DFT-HSE06 predicts that trirutile NiSb2O6 has a calculated bandgap of 3.0 eV. In experiments on NiSb2O6 (tetragonal trirutile, P42/mnm), the band gap is 3.2 eV (powder, nanostructure, UV-vis absorption).

r2SCANh predicts that NiB32As32 (space group P-43m, cubic) has a ΔHf of -0.1 eV per atom.

DFT-r2SCAN gives Nb22Se5S6 (space group C2/m, monoclinic) a ΔHf of -0.7 eV per atom.

DFT-r2SCAN gives the (010) surface of TaReO6 (space group Pc) an E_surf of 0.5 J/m2.

DFT-r2SCAN gives the (11-20) surface of Ni2IrPt2 (space group R-3m) (slab: large) a meta-GGA (r2SCAN) adsorption energy for *F of -0.55 eV.

DFT-HSE06 gives Ca12Sb3(BO3)4As (space group P63/mmc, hexagonal) a calculated E_gap with SO coupling of 2.79 eV.

DFT-r2SCAN gives the Hf2TiN (103) surface (space group Immm, orthorhombic) a WF of 3.7 eV.

DFT-r2SCAN predicts that the TiAu12 (310) surface (space group Im-3, cubic) has an E_surf of 1.0 J/m2.

DFT-r2SCAN gives the (102) surface of Cs5Ge3 (space group C2) a WF of 1.6 eV.

r2SCAN+U predicts that the Cu2MoO4 (110) surface (space group I41/amd, tetragonal) (on: cation) has a ΔE_ads(H2O) at a metal/metalloid cation site of -0.39 eV, a ΔE_ads(NH3) at a metal/metalloid cation site of -0.68 eV and an adsorption energy difference (H2O minus NH3) at a metal or metalloid cation site of 0.29 eV.

r2SCAN+rVV10 predicts that YBi2Cu3O4Cl (space group P4mm, tetragonal) has a density of 7.73 g cm⁻³, a formation energy ΔEcp relative to the most competing phases of 152 meV/atom, an E_coh of 4.67 eV per atom and an electronic density of states at the Fermi level N(EF) of 0.12 per eV per atom.

r2SCAN+rVV10 gives AgZnGaS3 (space group Cm, monoclinic) a ΔHf of -0.7 eV per atom.

DFT-r2SCAN predicts that the (210) surface of CsCl-type MgRh (space group Pm-3m) has an E_surf of 1.9 J/m2.

DFT-HSE06 predicts that Ac2ZnO4 (space group P42/ncm, tetragonal) has a net spin moment of 0.0 μB per atom.

DFT-r2SCAN gives Ta3Ru5 (space group Pbam) a bulk modulus B of 276 GPa.

r2SCAN+rVV10 gives Ge2W8Se13S16 (space group P-1, triclinic) a net spin moment of 0.0 μB per atom.

r2SCANh predicts that Zn12Sn12BiAs6P17 (space group C2, monoclinic) has a net spin moment of 0.0 μB per atom.

DFT-r2SCAN gives a (013) slab of wadsleyite (Mg2SiO4) (space group Imma, orthorhombic) (remark: may be polar) an E_surf of 1.8 J/m2.

DFT-r2SCAN predicts that MnFe6Co4Al (space group Pmma, orthorhombic) has a largest atom-resolved magnetic moment of 3.36 Bohr magnetons, a saturation magnetisation μ_0M_s of 0.00 T, an abs((N_↑ − N_↓)/(N_↑ + N_↓)) at EF of 0.00 % and an energy of the lowest non-ferromagnetic order relative to the ferromagnetic state of -11 meV per magnetic atom.

r2SCAN+rVV10 predicts that the Pb2Sc5Zr2N6 (0001) surface (space group P63/mmc, hexagonal) has a WF of 4.8 eV.

DFT-HSE06 gives YInN2 (space group P3m1) a calculated bandgap of 1.9 eV.

r2SCAN+rVV10 predicts that 1T-TiSe2 (space group P-3m1) has a mean atomic volume of 22 Å3/atom. Experimentally, it has a volume of 21.80 Å³/atom (diffraction).

r2SCAN+rVV10 predicts that the (001) surface of Cs2UO4 (space group Pnma) has an ionization energy of 2.7 eV.

r2SCAN+rVV10 gives CsLa7As4Te2Se (space group I-4m2, tetragonal) (remark: the magnetic order is undecided) a net spin moment of 0.0 μB per atom.

DFT-r2SCAN gives Ti4Ir7Ge6 (space group Im-3m, cubic) a bulk modulus B of 220 GPa.

DFT-r2SCAN gives the Cu2Se (001) surface (space group P-1, triclinic) an E_surf of 0.1 J/m2.

r2SCAN+rVV10 gives Ba2SrBeO4 (space group P21/c) a shear modulus of 37 GPa and an elastic modulus (E) of 96 GPa.

DFT-r2SCAN predicts that K2(NO2)(NO3) (space group P-1, triclinic) has a bulk modulus B of 18 GPa.

r2SCAN+rVV10 predicts that Hf3Ti3Os8Sn2 (space group Pm-3m, cubic) has a mean atomic volume of 16 Å3/atom.

DFT-HSE06 gives Al2Ge3Se2 (space group R-3m, rhombohedral) a calculated bandgap of 1.0 eV.

DFT-r2SCAN predicts that the Mg4MnTaN6 (131) surface (space group C2, monoclinic) has an E_surf of 1.1 J/m2.

DFT-r2SCAN predicts that K3IrO5 (space group P1) has a bulk modulus B of 31 GPa.